DFT results

Task: estimate the PBEsol result for Al5 Ni3 Pt2 (space group No. 12) (biaxially strained by +1.5% in the (001) plane).
Answer: near-Fermi-level density of states (DOS, window half-width ≈ 0.2 eV) 0.389 states/eV per atom, strain energy 5.533 meV/atom and mean in-plane stress (negative in compression) 4.586 GPa

Q: What does PBEsol give for Ga3 Pu1 (space group No. 221)?
A: The near-Fermi-level density of states (DOS, window half-width ≈ 0.4 eV) is 1.090 states/eV per atom.

Q: What does HSE06+D3(BJ) give for ordered Hf0.5Ti0.5S0.5Se1.5 (space group No. 6)?
A: The theoretical energy band gap is 0.51 eV.

Task: estimate the r2SCAN result for RuIrNi2Al4 (space group Pmm2) (+0.75% biaxial strain in the (001) plane).
Answer: longest Ir–X distance (X = first-shell neighbor) 3.005 Å and out-of-plane strain ε_⊥ for the (001) orientation -0.555 %

Q: What does HSE06+D3(BJ) give for C10H12O8 (space group No. 2) (P = 6 GPa) (remark: doubtful)?
A: The directional harmonic mean hole mass ⟨1/m_h*⟩⁻¹ is 3.248 mₑ.

Task: estimate the r2SCAN result for Cl3 Np1 (space group No. 176).
Answer: volume 25.8 Å3/atom
Experimentally, Cl3 Np1 (P63/m) has a volume of 25.36 Å³/atom (diffraction).

Q: What does r2SCAN give for Ir1 Pt3 W4 (space group No. 42) (-0.8% uniaxial strain parallel to [010])?
A: The theoretical energy band gap is 0.00 eV.

Q: What does PBEsol give for Fe2Ni3Ge (space group P-3m1)?
A: The volume is 11.2 Å3/atom.

Q: What does HSE06 give for As3 Ga1 In2 (space group No. 12) (keeping the In2GaSb3 lattice)?
A: The theoretical energy band gap is 0.00 eV.

Q: What does BEEF-vdW give for MnFe2Si (space group Fm-3m)?
A: The single-crystal elastic constant C44 is 171.9 GPa, the largest local spin magnetic moment μ_spin is 2.544 μ_B and the Poisson's ratio from the Hill-averaged bulk and shear moduli is 0.366.

Task: estimate the HSEsol result for Au1 Sc1 Te2 (space group No. 122).
Answer: theoretical min. direct gap 2.013 eV

Q: What does HSE06 give for RbNaIrF6 (space group P312)?
A: The magnetic moment per atom is 0.11 μB/atom.

Task: estimate the HSE06 result for Nb6 Ta1 Zr1 (space group No. 38) (+2.4% [001]/[010] shear strain).
Answer: near-Fermi-level density of states (DOS, window half-width ≈ 0.2 eV) 1.091 states/eV per atom, strain energy 0.850 meV/atom and tangential stress 0.633 GPa

Q: What does HSE06 give for BeGa2Te4 (space group I-4) (+1% biaxial strain in the (001) plane)?
A: The out-of-plane strain ε_⊥ for the (001) orientation is -0.801 %.

Q: What does r2SCAN give for Cl6 Rb1 Ta1 (space group No. 12) (remark: doubtful)?
A: The electron effective mass m* is 1.83 mₑ.

Task: estimate the PBEsol+D3(BJ) result for Al2 Ba2 O5 (space group No. 123) (P = 20 GPa).
Answer: theoretical energy band gap 0.90 eV

Task: estimate the HSE06+D3(BJ) result for C28H20N2O4 (space group No. 15) (P = 1.5 GPa).
Answer: theoretical energy band gap 1.57 eV

Q: What does r2SCAN+D3(BJ) give for ZrPt2S3Se3 (space group P3m1)?
A: The density is 7.159 g/cm3, the mean NN distance is 2.505 Å, the a-axis length is 3.647 Å, the lattice constant c is 16.40 Å and the ⟨d⟩ from the Zr site to its 6 NNs is 2.662 Å.

Task: estimate the HSE06 result for Ba1 Hf2 O7 Zr1 (space group No. 5).
Answer: ⟨d⟩ from the Hf site to its 4 NNs 2.056 Å

Q: What does HSEsol give for Hf3 S5 Te1 (space group No. 156) (biaxially strained by +3.6% in the (0001) plane)?
A: The theoretical energy band gap is 0.30 eV.

Q: What does HSE06 give for Be1 Cu2 Ge1 Se4 (space group No. 121)?
A: The theoretical min. direct gap is 0.802 eV.

Task: estimate the B1WC result for RuO4 (space group C2/c).
Answer: theoretical min. direct gap 3.629 eV

Task: estimate the MACE-MPA-0 (machine-learned potential) result for Co1 Hf1 Mn1 Si2 (space group No. 119) (remark: doubtful: it relaxed to a cell whose proportions differ from the given one's by over 8%; without LO-TO splitting).
Answer: top zone-centre optical mode 446 1/cm

Q: What does LDA give for NbMoAuAl5 (space group Pmm2)?
A: The formation enthalpy is -0.38 eV atom⁻¹.